Simulation summary

We ran r2SCAN+U on Co3O4 in Fdd2 (remark: the magnetic order is undecided) and found that its net magnetic moment μ is 0.00 μB per atom. We ran PBE on C15 ZrCo2 in Fd-3m and found that its net magnetic moment μ is 0.09 μB per atom. We ran r2SCAN+rVV10 on Cs3BP2 in R-3m and found that its net magnetic moment μ is 0.00 μB per atom. We ran r2SCAN+D4 on rhombohedral AsI3 and found that its cell volume per atom is 39.7 Å3/atom. As measured, AsI3 (R-3) has a volume of 40.19 Å³/atom (diffraction). We ran HSE06 with spin-orbit coupling where it matters on CaB2C2 in I4/mcm (carriers: electrons) and found that its CBM effective mass is 0.57 m₀. When ScTa2CoB4 in Immm is calculated with r2SCAN, the theoretical energy band gap is 0.00 eV. We ran PBE on CsMnF4 in I4/mcm and found that its cell volume per atom is 21.3 Å3/atom. As measured, CsMnF4 (P4/nmm) has a volume of 16.66 Å³/atom (diffraction). When cubic PbTiO3 is calculated with PBE, the net magnetic moment μ is 0.00 μB per atom. We ran HSE06 on MgCdS2 in Pmc21 and found that its theoretical energy band gap is 3.30 eV. We ran r2SCAN+rVV10 on LiOH·H2O in P1 and found that its ΔH_f is -1.34 eV per atom. In experiments on LiOH(H2O) (C2/m), the formation enthalpy is -188.77 kcal/mol (single crystal, 298 K). When Cs2MnFeCl6 in C2/m is calculated with r2SCAN+rVV10, the ΔH_f is -1.87 eV per atom. We ran r2SCAN on Ni3Zn in Pm-3m and found that its K_0 is 193 GPa. When BaCu2As4 in I4/mmm is calculated with r2SCAN+rVV10, the ΔH_f is -0.40 eV per atom. When BaMg2Cu2Sn2 in R-3m is calculated with r2SCAN, the ΔH_f is -0.35 eV per atom. When Fe2RhAu2 in I4/mmm is calculated with r2SCAN, the volumetric mass density is 13.54 g cm⁻³, the decomposition energy (negative if stable) is 105 meV/atom, the cohesive energy of the solid is 4.33 eV per atom and the density of states at the Fermi level is 0.68 per eV per atom. When the (201) surface of Bi2OCl2F2 in C2/m is calculated with r2SCAN+rVV10, the surface energy σ is 0.28 J m⁻².